DFT results

orthorhombic WOI3 [Immm, #71] was studied in r2SCAN, where its volume equals 32.1 A^3/atom. monoclinic Nb2B2O7(C2O4) [Cm, #8] was studied in r2SCAN+rVV10, where its E_f equals -2.22 eV/atom. tetragonal RbMg2Bi2 [I4/mmm, #139] was studied in r2SCAN+rVV10, where its density equals 5.62 g cm⁻³, its energy relative to the most stable decomposition products equals 33 meV/atom, its cohesive energy Ec equals 2.37 eV/atom and its DOS at EF equals 0.57 per eV per atom. Within r2SCAN, cubic MgPdH [P2_13, #198] is found to have a lowest plasma frequency ωp along any direction of 2.81 eV, a plasma frequency maximized over polarization directions of 2.81 eV, a root-mean-square band velocity at EF of 5.75 10⁵ m/s, a resistivity–mean free path product of 40.0 10⁻¹⁶ Ω m², a ρλ along the best axis of 40.0 10⁻¹⁶ Ω m² and a resistivity scaling figure of merit ρ0 × λ (worst axis) of 40.0 10⁻¹⁶ Ω m². orthorhombic YZn3 [Pnma, #62] was studied in r2SCAN, where its density equals 6.55 g cm⁻³, its energy relative to the most stable decomposition products equals -4 meV/atom, its cohesive energy Ec equals 2.54 eV/atom and its DOS at EF equals 0.42 per eV per atom. tetragonal scheelite bismuth vanadate [I4_1/a, #88] was studied in r2SCAN, where its net magnetic moment μ equals 0.00 Bohr magnetons per atom. Within linear response in PBEsol, L21 LaCu2In is found to have a λ of 0.52. Within PBEsol, cubic Ta2MoOs [Fm-3m, #225] is found to have an electron-phonon resistivity at 300 K of 7.3 micro-ohm cm. FeB-type YCu [Pnma, #62] was studied in r2SCAN, where its E_f equals -0.24 eV/atom. As measured, YCu (Pm-3m) has a formation enthalpy of -39 kJ/mol, or -0.2 eV/atom. Within HSE06, tetragonal YBiO2Se [I4mm, #107] is found to have a calculated bandgap of 2.33 eV. Within r2SCAN+rVV10, CsSb [P212121] is found to have a volume of 46.3 A^3/atom. In the lab, it shows a volume of 46.16 Å³/atom (diffraction). RhBeB [Pmn21] was studied in time-dependent LDA, where its main EELS peak energy (TDDFT) equals 24.7 eV. Within HSE06, trigonal YSbSiO6 [P312, #149] is found to have a net magnetic moment μ of 0.00 Bohr magnetons per atom. Within r2SCAN+rVV10, Cs2AgCeCl6 [Fm-3m] is found to have a density of 3.80 g cm⁻³, an energy relative to the most stable decomposition products of 11 meV/atom and a cohesive energy Ec of 3.90 eV/atom. Within HSE06, rhombohedral tin monosulfide [R3m, #160] is found to have a calculated bandgap of 0.27 eV. Experimentally, SnS (orthorhombic (GeS-type, Pnma)) has a band gap of 1.16 eV (single crystal, 20 K, x-polarised optical absorption). M'-yttrium tantalate (temperature: 300) was studied in Boltzmann equation in r2SCAN, where its r2SCAN direction-averaged lattice thermal conductivity κL at 300 K equals 6.4 W/m-K, its lowest principal lattice thermal conductivity at 300 K from the phonon Boltzmann equation with r2SCAN force constants equals 4.56 W/m-K, its max/min LTC anisotropy at 300 K (DFT-r2SCAN + BTE) equals 1.69, its mean fractional phonon linewidth at T = 300 K from r²SCAN Boltzmann transport calculations equals 1.9 % and its relative coherence contribution to the lattice thermal conductivity at 300 K (BTE, r2SCAN) equals 5 %.